Simulation summary

Ga3Ge in C2/m by PBEsol -> volumetric mass density 6.420 g/cm³, avg. NN distance r_NN 2.668 Å, a 10.56 Å, unit-cell parameter b 10.16 Å, c 2.749 Å, cell angle beta (conventional cell) 98.69 °
cubic NbRu2Pt in Fm-3m by PBEsol -> volumetric mass density 13.68 g/cm³, avg. NN distance r_NN 2.684 Å, a 6.197 Å, Pt-site bond length averaged over the 8 nearest neighbours 2.684 Å
trigonal divanadium carbide in P-3m1 by PBEsol -> volumetric mass density 5.918 g/cm³, avg. NN distance r_NN 2.012 Å, a 2.868 Å, c 4.487 Å, V-site bond length averaged over the 3 nearest neighbours 2.012 Å; vs expt.: density = 5.75 g/cm³ (Mo2C type, x-ray), a = 2.906, c = 4.597 Å (Mo2C type, pseudohexagonal)
CsCl-type nickel beryllide by r²SCAN -> volumetric mass density 6.476 g/cm³, avg. NN distance r_NN 2.242 Å, a 2.589 Å, Be-site bond length averaged over the 8 nearest neighbours 2.242 Å; vs expt.: density = 6.25 g/cm³ (B2), a = 2.603 Å (B2 (CsCl type))
Zn2SiO4 in I-42d by PBEsol -> volumetric mass density 4.648 g/cm³, avg. NN distance r_NN 1.737 Å, a 7.034 Å, c 6.437 Å, smallest separation between any zinc atom and another atom 1.960 Å; vs expt.: a = 7.007, c = 6.464 Å (diffraction structure refinement); Zn2SiO4 (willemite, R-3): density = 4 g/cm³ (specific gravity of mineral)
cubic TiNbCo4 in F-43m by PBEsol -> volumetric mass density 8.740 g/cm³, avg. NN distance r_NN 2.455 Å, a 6.590 Å, Ti-site bond length averaged over the 16 nearest neighbours 2.761 Å
YSc2P3 in P4/mmm by r²SCAN -> volumetric mass density 3.702 g/cm³, avg. NN distance r_NN 2.684 Å, a 3.864 Å, c 16.33 Å, P-site bond length averaged over the 6 nearest neighbours 2.729 Å
trigonal Mn2NiO3 in P-3m1 by PBE -> volumetric mass density 5.849 g/cm³, avg. NN distance r_NN 2.165 Å, a 3.121 Å, c 7.288 Å, Ni-site bond length averaged over the 6 nearest neighbours 2.153 Å
orthorhombic ordered Mg0.5Zn0.5Te in Pmc21 by PBE -> volumetric mass density 4.472 g/cm³, avg. NN distance r_NN 2.714 Å, a 4.469 Å, unit-cell parameter b 7.793 Å, c 7.354 Å, Te-site bond length averaged over the 4 nearest neighbours 2.751 Å
orthorhombic AlP2N3 in Fmm2 by r2SCAN+rVV10 -> volumetric mass density 3.330 g/cm³, avg. NN distance r_NN 1.717 Å, a 5.105 Å, unit-cell parameter b 7.997 Å, c 6.399 Å, P-site bond length averaged over the 3 nearest neighbours 1.709 Å
MgH2 in Imma, started as C2/m by PBEsol -> volumetric mass density 0.872 g/cm³, avg. NN distance r_NN 1.852 Å, a 3.827 Å, unit-cell parameter b 6.196 Å, c 8.458 Å, smallest separation between any magnesium atom and another atom 1.806 Å; vs expt.: MgH2 (tetragonal, P42/mnm): density = 1.45 g/cm³ (298 K)
monoclinic CuTe2Cl in P21/c by PBE+D3(BJ) -> volumetric mass density 5.659 g/cm³, avg. NN distance r_NN 2.440 Å, a 8.202 Å, unit-cell parameter b 4.794 Å, c 11.98 Å, cell angle beta (conventional cell) 118.1 °; vs expt.: a = 8.207, b = 4.935, c = 15.279 Å (X-ray diffraction, on the paper's own axes)
trigonal Cs2HfMgBr6 in P-3m1 by PBEsol -> volumetric mass density 4.939 g/cm³, avg. NN distance r_NN 2.908 Å, a 7.881 Å, c 5.926 Å, Mg-site bond length averaged over the 8 nearest neighbours 2.839 Å
Mg3Fe3As4 in P-43m by PBEsol (remark: not the ground state) -> volumetric mass density 4.959 g/cm³, avg. NN distance r_NN 2.431 Å, a 5.655 Å, Fe-site bond length averaged over the 4 nearest neighbours 2.325 Å
anatase hafnium oxide by PBE -> volumetric mass density 8.238 g/cm³, avg. NN distance r_NN 2.066 Å, a 4.005 Å, c 10.58 Å, smallest separation between any hafnium atom and another atom 2.066 Å; vs expt.: HfO2 (tetragonal, P42/nmc): density = 10 g/cm³
cubic Y3TlP4 in Pm-3m by r²SCAN -> volumetric mass density 5.333 g/cm³, avg. NN distance r_NN 2.850 Å, a 5.701 Å, Tl-site bond length averaged over the 6 nearest neighbours 2.850 Å